L12 Ni3Ge (Pm-3m): calculated and measured properties

Formation energy: calculated: RPBE -0.262 eV/atom; PET-OMat-S (machine-learned potential) -0.284 eV/atom; rVV10 -0.227 eV/atom; LDA -0.348 eV/atom; SCAN -0.292 eV/atom; MS-B86bl -0.333 eV/atom; the RPA on formation and cohesion (on PBEsol's orbitals) -0.27 eV/atom; MS2 -0.318 eV/atom; r2SCAN -0.244 eV/atom; SevenNet-l3i5 (machine-learned potential) -0.284 eV/atom; LAK -0.156 eV/atom; PBE -0.286 eV/atom; PBEsol -0.344 eV/atom; HSE06 -0.245 eV/atom | experiment: -117 kJ/mol, or -0.303 eV/atom (formation enthalpy)
Lattice constant a: calculated: PBE 3.579 Å; r2SCAN 3.533 Å; PBEsol 3.526 Å | experiment: 3.574 Å (polycrystal, powder X-ray diffraction); 3.57 Å (ordered Cu3Au type)
C12: calculated: vdW-DF2 122.7 GPa; SevenNet-l3i5 (machine-learned potential) 156.8 GPa; PW91 147.1 GPa; PBEsol 169.2 GPa; rVV10 141.7 GPa; HSE06 168.7 GPa; PET-OMat-S (machine-learned potential) 147.1 GPa; PBE 146.7 GPa; r2SCAN 166.9 GPa; CHGNet 0.3.0 (machine-learned potential) 169.8 GPa; MACE-MPA-0 (machine-learned potential) 149.2 GPa; r²SCAN+rVV10 172.7 GPa; PET-OMAD-S (machine-learned potential) 160.9 GPa; LDA 191.1 GPa | experiment: 143 GPa (L12)
C11: calculated: HSE06 296.6 GPa; rVV10 262.9 GPa; r²SCAN+rVV10 320.9 GPa; PET-OMat-S (machine-learned potential) 275.1 GPa; SevenNet-l3i5 (machine-learned potential) 249.1 GPa; LDA 351.3 GPa; r2SCAN 309.5 GPa; CHGNet 0.3.0 (machine-learned potential) 210.4 GPa; PBE 273.7 GPa; vdW-DF2 225.9 GPa; HISS 308.8 GPa; PBEsol 313.8 GPa; PET-OMAD-S (machine-learned potential) 302.8 GPa; MACE-MPA-0 (machine-learned potential) 267.7 GPa | experiment: 263 GPa (single crystal)
C44: calculated: rVV10 100.6 GPa; HISS 120.8 GPa; CHGNet 0.3.0 (machine-learned potential) 46.98 GPa; MACE-MPA-0 (machine-learned potential) 106.1 GPa; PW91 100.7 GPa; PET-OMAD-S (machine-learned potential) 112 GPa; r²SCAN+rVV10 124.2 GPa; PBEsol 121.2 GPa; SevenNet-l3i5 (machine-learned potential) 90.63 GPa; PBE 105.4 GPa; r2SCAN 119.8 GPa; PET-OMat-S (machine-learned potential) 108.3 GPa; HSE06 115.3 GPa; LDA 125.7 GPa | experiment: 103 GPa (single crystal)